First-principles data

Compound  Space group  Functional  Result  measured
PbMgSeTe  #160  SevenNet-l3i5 (machine-learned potential)  C44 22.58 GPa; Poisson's ratio (Voigt–Reuss–Hill average) 0.300; longitudinal wave velocity of the polycrystalline aggregate 3.270 km s⁻¹; transverse acoustic velocity vT in polycrystalline form 1.746 km s⁻¹; θD from the mean sound velocity 190.4 K  -
SnGe3Si8  P3m1  SevenNet-l3i5 (machine-learned potential)  C44 34.99 GPa  -
In2GaSb3  I-4m2  MACE-MPA-0 (machine-learned potential)  C44 27.94 GPa; Poisson's ratio (Voigt–Reuss–Hill average) 0.303; empirical-model Hv 2.994 GPa; longitudinal wave velocity of the polycrystalline aggregate 3.596 km s⁻¹; transverse acoustic velocity vT in polycrystalline form 1.912 km s⁻¹; θD from the mean sound velocity 196.5 K  -
CuO  P63mc  PET-MAD-S 1.6 (machine-learned potential)  C44 10.87 GPa; Poisson's ratio (Voigt–Reuss–Hill average) 0.458; longitudinal wave velocity of the polycrystalline aggregate 5.468 km s⁻¹; transverse acoustic velocity vT in polycrystalline form 1.527 km s⁻¹; θD from the mean sound velocity 231.9 K  CuO (C2/c): Poisson's ratio = 0.31 (polycrystal, measured elastic data extrapolated to full density), Debye temperature = 390 K (calorimetric, low-temperature heat capacity)